First-principles data

## ordered Mg0.5Cd0.5Te (P-4m2)
PBEsol results
calculated minimum direct band gap: 1.424 eV

## low quartz (SiO2), under 2 GPa
HSE06@PBE results
calculated minimum direct band gap: 8.106 eV
measured: SiO2 (P42/mnm) at ambient pressure: optical gap = 8.75 eV (single crystal, 290 K, optical absorption threshold)

## ordered AlP0.5Sb0.5 (P-4m2), uniaxial ε_[110] = +2.4%, ε⊥ = 0
PBE0 results
calculated minimum direct band gap: 1.851 eV

## BAlP2 (P3m1)
PBEsol results
calculated minimum direct band gap: 1.210 eV

## chalcopyrite AgGaS2
HSE06@PBE results
calculated minimum direct band gap: 2.168 eV
measured: band gap = 2.55 eV (chalcopyrite)

## YPtSb (F-43m), at 0.5 GPa
HSE06@PBE results
calculated minimum direct band gap: 0.979 eV
measured: YPtSb (F-43m) at ambient pressure: band gap = 0.16 eV (high-temperature resistivity)

## zinc-blende BP, uniaxially strained by +0.5% along [111]
PBE+D3(BJ) results
calculated minimum direct band gap: 3.349 eV
measured: BP (F-43m): smallest direct gap = 4.25 eV (film, photo- and electroreflectance)

## wurtzite ZnS, uniaxially strained by +1% along [0001]
HSE06@PBE results
calculated minimum direct band gap: 3.417 eV
measured: unstrained ZnS (2H, P63mc): band gap = 3.91 eV (2 K, gap at Gamma)

## InGa3P4 (P-4m2)
GW (G0W0@PBE) results
calculated minimum direct band gap: 1.991 eV

## GaBAs2 (R3m), uniaxially strained by +1.5% along [0001]
LDA results
calculated minimum direct band gap: 0.391 eV

## wurtzite BAs (P63mc)
HSE06@PBE results
calculated minimum direct band gap: 2.981 eV
measured: BAs (zinc blende, F-43m): smallest direct gap = 4.12 eV (300 K, spectroscopic ellipsometry)

## rock-salt MgS, under 5 GPa
HSE06@PBE results
calculated minimum direct band gap: 5.471 eV

## MgZn2O3 (I-4m2)
PBEsol results
calculated minimum direct band gap: 1.373 eV
measured: MgZn2O3 (alloy, P63mc): band gap = 3.99 eV (film, optical transmission)

## CaMg2Bi2 (P-3m1)
HSE06@PBE results
calculated minimum direct band gap: 1.169 eV

## CdTe, +3% biaxial strain in (001), no Poisson relaxation
B3LYP results
calculated minimum direct band gap: 1.547 eV
measured: unstrained CdTe (cubic, F-43m): band gap = 1.45 eV

## SrB2SnO6 (R-3), cell parameters taken from CaB2SnO6
PBE0@PBE results
calculated minimum direct band gap: 7.591 eV

## ordered Si0.5Ge0.5 (P-3m1)
r²SCAN results
calculated minimum direct band gap: 0.404 eV

## Cd4SeTe3 (P-4m2)
LDA results
calculated minimum direct band gap: 0.367 eV

## Ti2Pt2GeSi (P-4m2), +6.75% shear strain between [001] and [110]
r²SCAN0 results
calculated minimum direct band gap: 2.276 eV

## CuAu-ordered Ga0.5Al0.5N (P-4m2), (001) in-plane biaxial strain of +1%
HSE06@PBE results
calculated minimum direct band gap: 4.111 eV

## InP, uniaxially strained by -0.75% along [001]
GW (G0W0@PBE) results
calculated minimum direct band gap: 1.270 eV
measured: unstrained InP (zincblende, F-43m): band gap = 1.34 eV (300 K, direct)

## ZnTe, uniaxially strained by +1% along [111]
PBE+D3 results
calculated minimum direct band gap: 1.188 eV
measured: unstrained ZnTe (zinc blende, F-43m): band gap = 2.25 eV

## half-Heusler LiInSi
HSE06 results
calculated minimum direct band gap: 1.346 eV

## cubic Rb2S, +1.6% biaxial strain in (001), no Poisson relaxation
PBE+D3(BJ) results
calculated minimum direct band gap: 2.347 eV